Relaxed structures from a DFT study of B on S's site in CdS (F-43m)

They can include metastable forms and reference structures, such as a clean host or a free molecule. Learned potentials proposed many of the starting structures, and made any amorphous part.

A periodic cell (BCd27S26, charge +1), relaxed in r2SCAN with forces of up to 0.28 eV/Å left:
54
Lattice="-8.8163 0 8.8163 0 8.8163 8.8163 -8.8163 8.8163 0" pbc="T T T"
Cd -5.934 5.982 0.074
Cd -8.812 6.064 2.84
Cd -11.626 8.822 2.969
Cd -8.258 11.273 3.091
Cd -3.299 6.279 3.251
S -7.355 7.479 4.398
S -4.414 4.389 4.476
S -10.227 10.295 4.501
Cd -5.693 6.191 5.681
Cd -11.728 5.923 5.919
Cd -14.634 8.785 5.922
Cd -8.843 8.81 6.029
Cd -2.874 8.814 5.989
Cd -11.76 11.713 6.008
Cd -5.82 11.797 5.991
Cd -8.809 14.626 5.965
S -4.379 7.343 7.45
S -7.321 10.29 7.432
S -10.304 13.204 7.434
S -10.248 7.258 7.496
S -13.285 10.269 7.479
S -7.638 3.75 7.597
B -8.828 2.563 8.518
Cd -3.168 11.711 8.82
Cd -8.751 5.733 8.853
Cd -11.736 8.822 8.868
Cd -5.935 8.788 8.914
Cd -17.269 9.123 8.889
Cd -8.811 11.759 8.893
Cd -11.743 14.656 8.955
Cd -14.936 11.114 9.35
S -9.687 3.501 9.943
S -10.183 16.352 10.129
S -13.348 13.098 10.217
S -7.346 7.207 10.328
S -7.347 13.263 10.338
S -13.386 7.545 10.388
S -4.423 10.225 10.373
S -10.289 10.281 10.359
Cd -8.795 8.768 11.713
Cd -14.937 9.316 11.701
Cd -5.893 11.773 11.746
Cd -11.833 11.785 11.765
Cd -14.616 14.616 11.816
S -10.332 13.401 13.069
S -7.276 10.191 13.168
S -13.167 16.174 13.217
S -10.242 7.332 13.295
S -16.129 13.203 13.308
S -13.15 10.297 13.371
Cd -8.85 11.801 14.226
S -10.284 10.621 16.034
S -16.192 16.192 16.18
S -13.235 13.359 16.264
